Calculated properties

crystal, symmetry, functional, result, observed
monoclinic Rb₂VBrCl₆, #5, r2SCAN+rVV10 shifted to the HSE06 gap, long-wavelength refractive index 1.91; ε_inf 3.64; n at 589 nm 2.05; birefringence Δn at long wavelengths 0.466; birefringence value (Δn) at λ = 589 nm 0.656; direct absorption onset at α = 1 μm⁻¹ 2.51 eV, -
Cs2Mg5Sn3, I4/mmm, r2SCAN meta-GGA, 450 nm reflectance 53 %; 550 nm reflectance 56 %; 633 nm reflectance 53 %; 650 nm reflectance 52 %, -
trigonal Cs₃RbMn₂Br₉, #164, HSE06 hybrid DFT, largest sphere-integrated Mn moment magnitude 4.32 μ_B, -
trigonal ordered Sr₀.₅Ca₀.₅MgSn, #164, r2SCAN meta-GGA, wavelength at the reflectance minimum 410 nm; reflectance at the dip 50 %, -
tetragonal Zr₄ZnP, #124, r2SCAN meta-GGA, density of electronic states at εF 0.76 per eV per atom, -
Sc2Co, C2/m, r2SCAN meta-GGA, minimum Sc–Co interatomic distance 2.59 Å, -
PbSb2O6-type calcium metaantimonate, #162, r2SCAN meta-GGA, bulk modulus B0 110 GPa, -
rhombohedral Mg₂Ni₃In₂, #160, r2SCAN meta-GGA, L* value 75; CIELAB a* 7; CIELAB b* 10; chroma (C*ab) 13, -
trigonal Ca₃Te₂Se, #164, r2SCAN+rVV10, average electron effective mass 0.38 m_e, -
monoclinic Sc₆SnSe₃S₂, #12, r2SCAN meta-GGA, spectral width of the hyperbolic regime 0.00 eV; average interband contribution to Im(ε) in the 800–2500 nm range 26, -
tetragonal SrPd₃Te, #107, r2SCAN meta-GGA, product of resistivity and electron mean free path along the least favourable axis 16.1 ×10⁻¹⁶ Ω m², -
orthorhombic Y₂FeNi, #38, r2SCAN meta-GGA, Vzz at the Fe nucleus 5.79 ×10²¹ V/m²; quadrupole asymmetry parameter for iron 0.72; Vzz at the Ni nucleus -3.08 ×10²¹ V/m²; quadrupole asymmetry parameter for nickel 0.22; unsigned quadrupole coupling constant (QCC) of Ni 12.1 MHz; highest Ni NQR frequency 6.07 MHz, -
delta-CsPbI3, Pnma, r2SCAN+rVV10, volume 44 A^3/atom, "volume = 44.51 Å³/atom (295 K, diffraction)"
CsInIBr, Pm, r2SCAN+rVV10, ΔE(VB1–VB2) 1.49 eV, -
orthorhombic Ba₂PdAuAl₄, #38, r2SCAN meta-GGA, 450 nm reflectance 41 %; 550 nm reflectance 43 %; 633 nm reflectance 48 %; 650 nm reflectance 49 %, -
orthorhombic Ta₂Ni₃Rh₃, #47, r2SCAN meta-GGA, imaginary part of the interband dielectric function at 3 eV 31; imaginary part of the interband dielectric function at 5 eV 9.5, -
tetragonal RbBCl₄, #114, r2SCAN+rVV10, ΔE(VB1–VB2) 0.00 eV, -
orthorhombic Y₂Zn₂In, #65, r2SCAN meta-GGA, occupation n_5p per In atom 2.6; normalized first moment of the occupied In 5p projected density of states about EF -2.01 eV, -
triclinic Ca₄ZrN₄, #2, r2SCAN meta-GGA, second-order elastic constant C24 -5.1 GPa; second-order elastic constant C25 -1.5 GPa; second-order elastic constant C26 1.6 GPa; second-order elastic constant C34 -6.8 GPa; second-order elastic constant C35 5.6 GPa; second-order elastic constant C36 11.4 GPa, -
orthorhombic CaHf₂F₁₁, #72, r2SCAN meta-GGA, volume 15 A^3/atom, -
orthorhombic LaPdAl₄, #63, r2SCAN meta-GGA, volume-normalized absorption cross section of a small nanosphere in water (400–700 nm) 14 μm²/μm³; volume-normalized absorption cross section of a small nanosphere in water (700–1350 nm) 4.5 μm²/μm³, -
β-NaSn, -, r2SCAN meta-GGA, second-order elastic constant C11 32.9 GPa; second-order elastic constant C12 10.4 GPa; second-order elastic constant C13 13.5 GPa; second-order elastic constant C33 33.4 GPa; second-order elastic constant C44 14.1 GPa; second-order elastic constant C66 11.7 GPa, -
tetragonal Rb₂KTiOF₅, #107, r2SCAN meta-GGA, minimum Ti–O interatomic distance 1.70 Å; minimum Ti–F interatomic distance 1.93 Å; minimum K–F interatomic distance 2.51 Å; minimum Rb–F interatomic distance 3.06 Å, -
orthorhombic V₂FeSi, #40, r2SCAN meta-GGA, product of resistivity and electron mean free path along the least favourable axis 30.7 ×10⁻¹⁶ Ω m², -
orthorhombic Y₅Rh₅Ga, #63, r2SCAN meta-GGA, Y 4d PDOS at EF (states/eV/Y atom) 0.52; Rh 4d PDOS at EF (states/eV/Rh atom) 0.31; Ga 4s PDOS at EF (states/eV/Ga atom) 0.048; Ga 4p PDOS at EF (states/eV/Ga atom) 0.35, -
monoclinic BaPb₅S₆, #12, r2SCAN+rVV10, volume 27 A^3/atom, -
hexagonal WCoP₂, #194, r2SCAN meta-GGA, L* value 73; CIELAB a* 6; CIELAB b* -2; chroma (C*ab) 6, -
trigonal Ba₃YBi₂O₉, #164, r2SCAN meta-GGA, minimum Bi–O interatomic distance 2.10 Å; minimum Y–O interatomic distance 2.21 Å; minimum Ba–O interatomic distance 3.05 Å, -
monoclinic ordered LaSn₀.₅Ge₀.₅, #11, r2SCAN meta-GGA, minimum Sn–Ge interatomic distance 2.89 Å; minimum La–Ge interatomic distance 3.20 Å, -
orthorhombic Er₂(SO₄)₃, #60, r2SCAN shifted to the HSE06 gap, long-wavelength refractive index 1.55; ε_inf 2.40; n at 589 nm 1.56; birefringence Δn at long wavelengths 0.002; birefringence value (Δn) at λ = 589 nm 0.002; Abbe value 70, -
orthorhombic MnFePd₄, #65, r2SCAN meta-GGA, bulk modulus B0 162 GPa, -
rhombohedral SnGeO₃, #148, r2SCAN+rVV10, "basal-plane hole effective mass 0.65 m_e; c-axis hole mass mh,c 0.38 m_e", -